Computed values

Calculations on a (10-10) film of CoPt (about 9 Å thick) with HSE03 yield a theoretical band gap of 0.00 eV.
Calculations on the (110) orthorhombic GdRhSi surface in Pnma (d_slab = 7.3 Å) with HSE06 yield an electron work function of 3.52 eV.
Calculations on a neutral N interstitial in W5Mo3 in R32 (32-atom cell, W-rich) with r²SCAN+SOC (remark: doubtful: it includes the strain energy of another functional's geometry) yield an E_f of 0.39 eV.
Calculations on cubic ZrCo4Pd in F-43m with r2SCAN yield a density of states N(E) averaged over approximately EF ± 0.4 eV of 1.023 states/eV per atom, a spin polarization near the Fermi level of -63.05 % and a maximum site-projected spin moment of 1.819 μ_B.
With SOGGA, we obtain for the point defect Mo_Ru in Heusler NbRu2Al (substitution level 1/16) (remark: doubtful: it includes the strain energy of another functional's geometry) a substitution energy E_sub of 1.68 eV.
In experiments on MgGeN2 (Pna21), the band gap is 4.28 eV (film, optical transmittance). Calculations on the point defect As_N (site 2 of 2) in orthorhombic magnesium germanium nitride in Pna2_1 (substitution level 1/16) with DD-r²SCANH yield a theoretical maximum gap around the Fermi energy of 3.886 eV and a theoretical occupied-unoccupied gap of 3.886 eV.
With r2SCAN, we obtain for the point defect In_Sc in tetragonal Sc2MnS4 in I4_1/amd (substitution level 1/8) (remark: not the ground state) a net spin magnetisation per cell of 20 μ_B and a maximum site-projected spin moment of 4.365 μ_B.
Calculations on the (11-20) surface of Fe2CoNi in R3m (4.9 Å film) with r²SCAN+rVV10 yield a maximum site-projected spin moment of 3.220 μ_B.
With PET-MAD-S 1.6 (machine-learned potential), we obtain for CaZnP in C2/m an E_form of -0.89 eV/atom.
Calculations on the (010) surface of Rb4Au2O in C2/m (6.5 Å film) with HSE06 yield an electron affinity of 1.50 eV.
With PET-OMAD-S (machine-learned potential), we obtain for a neutral La vacancy in La2Pt3AgSn4 in P-4m2 (30-atom cell, from the pure elements) an E_f of 3.80 eV.
Calculations on the (11-20) rhombohedral Zr2Ti2C3N surface in R-3m (d_slab = 4.7 Å) with PBEsol yield a surface energy of 3.41 J/m2.